First-principles data

hexagonal La2SSe2 (space group P-6m2, hexagonal) by MACE-MPA-0 (machine-learned potential) -> GH 13.25 GPa, Hill Young's modulus EH 36.48 GPa, elastic stiffness constant C11 80.81 GPa, elastic stiffness constant C12 64.93 GPa, elastic stiffness constant C13 9.50 GPa, elastic stiffness constant C33 114.7 GPa
NaLiZrMoO6 (space group R3) by PET-MAD-S 1.6+D3(BJ) (machine-learned potential) -> GH 50.88 GPa, Hill Young's modulus EH 129.4 GPa, elastic stiffness constant C11 169.7 GPa, elastic stiffness constant C12 54.34 GPa, elastic stiffness constant C13 55.72 GPa, elastic stiffness constant C33 180.5 GPa
tetragonal Hg3S2Se (space group I-4m2, tetragonal) by DFT (LDA) (remark: doubtful) -> GH 14.50 GPa, Hill Young's modulus EH 40.36 GPa, elastic stiffness constant C11 89.13 GPa, elastic stiffness constant C12 41.31 GPa, elastic stiffness constant C13 56.92 GPa, elastic stiffness constant C33 72.02 GPa
cubic SrTiO3 (STO) (space group Pm-3m, cubic), on the lattice of SrFeO3 by DFT-PBEsol -> GH 145.1 GPa, Hill Young's modulus EH 366.6 GPa, elastic stiffness constant C11 487.2 GPa, elastic stiffness constant C12 143.0 GPa, elastic stiffness constant C44 129.5 GPa [experiment: unstrained SrTiO3 (Pm-3m): Young's modulus = 285 GPa; unstrained SrTiO3 (cubic perovskite, Pm-3m): C11 = 316 GPa; unstrained SrTiO3 (cubic, Pm-3m): C12 = 102 GPa (single crystal, 298 K), C44 = 127 GPa; unstrained SrTiO3 (perovskite, Pm-3m): shear modulus = 116.78 GPa (298 K, Hill average of single-crystal elastic constants, ultrasonic pulse)]
trigonal TiW2AlCo8 (space group P3m1, trigonal) by SevenNet-l3i5 (machine-learned potential) -> GH 59.42 GPa, Hill Young's modulus EH 162.9 GPa, elastic stiffness constant C11 338.8 GPa, elastic stiffness constant C12 168.8 GPa, elastic stiffness constant C13 159.2 GPa, elastic stiffness constant C33 262.9 GPa
trigonal ScGe2SbTe5 (space group P3m1, trigonal) by rVV10 -> GH 21.70 GPa, Hill Young's modulus EH 55.44 GPa, elastic stiffness constant C11 77.31 GPa, elastic stiffness constant C12 22.44 GPa, elastic stiffness constant C13 27.13 GPa
HgMgSeTe (space group P4/mmm) by PET-OMat-S (machine-learned potential) -> GH 24.00 GPa, Hill Young's modulus EH 62.27 GPa, Poisson's ratio νH in the Hill approximation 0.297, longitudinal sound speed in the polycrystalline material 3.457 km s⁻¹, shear sound speed (polycrystalline) 1.857 km s⁻¹, elastic Debye temperature θD 209.1 K
tetragonal Bi2RuCoO6 (space group P4/mmm, tetragonal) by SevenNet-0 (machine-learned potential) -> GH 16.73 GPa, Hill Young's modulus EH 48.63 GPa, elastic stiffness constant C11 204.9 GPa, elastic stiffness constant C12 124.4 GPa, elastic stiffness constant C13 169.8 GPa, elastic stiffness constant C33 313.9 GPa
tetragonal RuCoPdSi6 (space group I4mm, tetragonal) by PET-OMat-S (machine-learned potential) -> GH 33.74 GPa, Hill Young's modulus EH 93.89 GPa, elastic stiffness constant C11 186.5 GPa, elastic stiffness constant C12 102.9 GPa, elastic stiffness constant C13 136.2 GPa, elastic stiffness constant C33 175.4 GPa
LaLuAl2O6 (space group P21/c) by SevenNet-l3i5 (machine-learned potential) -> GH 53.93 GPa, Hill Young's modulus EH 140.0 GPa, Poisson's ratio νH in the Hill approximation 0.298, longitudinal sound speed in the polycrystalline material 5.618 km s⁻¹, shear sound speed (polycrystalline) 3.013 km s⁻¹, elastic Debye temperature θD 426.4 K
cubic SrCaSn2O6 (space group Fm-3m, cubic) by MACE-MPA-0 (machine-learned potential) -> GH 84.65 GPa, Hill Young's modulus EH 212.8 GPa, elastic stiffness constant C11 282.5 GPa, elastic stiffness constant C12 77.24 GPa, elastic stiffness constant C44 74.41 GPa, Poisson's ratio νH in the Hill approximation 0.257
monoclinic CoNi3Ge2Si2 (space group Pm, monoclinic) by PET-OMat-S (machine-learned potential) -> GH 63.19 GPa, Hill Young's modulus EH 167.1 GPa
chalcopyrite CdSnP2 (space group I-42d), on the lattice of CdSnAs2 by DFT-PBEsol (remark: doubtful) -> GH 27.62 GPa, Hill Young's modulus EH 66.37 GPa, elastic stiffness constant C11 63.47 GPa, elastic stiffness constant C12 23.36 GPa, elastic stiffness constant C13 24.21 GPa, elastic stiffness constant C33 63.18 GPa
HgMg3S3Se (space group P3m1) by SevenNet-0 (machine-learned potential) -> GH 15.96 GPa, Hill Young's modulus EH 43.03 GPa, elastic stiffness constant C11 69.24 GPa, elastic stiffness constant C12 38.54 GPa, elastic stiffness constant C13 32.05 GPa, elastic stiffness constant C33 81.04 GPa
hexagonal Nb2GeSn (space group P-6m2, hexagonal) by PET-MAD-S 1.6 (machine-learned potential) -> GH 57.64 GPa, Hill Young's modulus EH 152.6 GPa, Poisson's ratio νH in the Hill approximation 0.323
rhombohedral Ni3SeO6 (space group R3, rhombohedral) by DFT-PBEsol (remark: not the ground state) -> GH 81.50 GPa, Hill Young's modulus EH 214.5 GPa, elastic stiffness constant C11 328.8 GPa, elastic stiffness constant C12 154.2 GPa, elastic stiffness constant C13 132.9 GPa, elastic stiffness constant C33 266.2 GPa
orthorhombic Cd3HgSe2Te2 (space group Pmm2, orthorhombic) by Stillinger-Weber (force field) -> GH 21.95 GPa, Hill Young's modulus EH 57.00 GPa, Poisson's ratio νH in the Hill approximation 0.298, longitudinal sound speed in the polycrystalline material 3.450 km s⁻¹, shear sound speed (polycrystalline) 1.849 km s⁻¹, elastic Debye temperature θD 196.3 K
cubic NaCu2 (space group Fd-3m, cubic), on the lattice of NaPt2 by PET-OMat-S (machine-learned potential) -> GH 18.26 GPa, Hill Young's modulus EH 45.30 GPa, elastic stiffness constant C11 51.35 GPa, elastic stiffness constant C12 17.88 GPa, elastic stiffness constant C44 19.36 GPa, Poisson's ratio νH in the Hill approximation 0.240
orthorhombic In2AlSbAs2 (space group Imm2, orthorhombic) by DFT-PBEsol -> GH 27.66 GPa, Hill Young's modulus EH 71.13 GPa, Poisson's ratio νH in the Hill approximation 0.286, theoretical Vickers hardness (Hv, empirical model) 4.176 GPa, longitudinal sound speed in the polycrystalline material 4.230 km s⁻¹, shear sound speed (polycrystalline) 2.317 km s⁻¹
tetragonal YHfCu2Si4 (space group P4mm, tetragonal) by PET-MAD-S 1.6 (machine-learned potential) -> GH 74.35 GPa, Hill Young's modulus EH 182.5 GPa, elastic stiffness constant C11 190.4 GPa, elastic stiffness constant C12 65.19 GPa, elastic stiffness constant C13 81.18 GPa, elastic stiffness constant C33 168.3 GPa
trigonal CdSe (cadmium selenide) (space group P3221, trigonal), on the lattice of HgSe by PET-OMAD-S+D3(BJ) (machine-learned potential) -> GH 17.10 GPa, Hill Young's modulus EH 44.00 GPa, elastic stiffness constant C11 49.07 GPa, elastic stiffness constant C12 12.53 GPa, elastic stiffness constant C13 32.13 GPa, elastic stiffness constant C33 89.95 GPa [experiment: unstrained CdSe (P63mc): shear modulus = 15.29 GPa (polycrystal, 295 K, from pulse-echo speeds of sound), Young's modulus = 50 GPa]
monoclinic AuCo4Al5 (space group Cm, monoclinic) by PET-OMat-S (machine-learned potential) -> GH 58.12 GPa, Hill Young's modulus EH 153.4 GPa, Poisson's ratio νH in the Hill approximation 0.320, longitudinal sound speed in the polycrystalline material 5.640 km s⁻¹, shear sound speed (polycrystalline) 2.904 km s⁻¹, elastic Debye temperature θD 404.8 K
wurtzite AlSb (space group P63mc) by DFT-PBE -> GH 28.49 GPa, Hill Young's modulus EH 71.64 GPa, elastic stiffness constant C11 90.65 GPa, elastic stiffness constant C12 32.06 GPa, elastic stiffness constant C13 22.79 GPa [experiment: AlSb (F-43m): shear modulus = 33 GPa (polycrystal, 298 K), Young's modulus = 83 GPa (polycrystal, 298 K)]
orthorhombic InTe (indium monotelluride) (space group Immm, orthorhombic) by DFT-PBEsol (remark: doubtful) -> GH 25.07 GPa, Hill Young's modulus EH 64.28 GPa, Poisson's ratio νH in the Hill approximation 0.282, longitudinal sound speed in the polycrystalline material 3.451 km s⁻¹, shear sound speed (polycrystalline) 1.902 km s⁻¹, elastic Debye temperature θD 205.3 K [experiment: InTe (I4/mcm): Debye temperature = 169 K (single crystal, calorimetric, T^3 term of the specific heat)]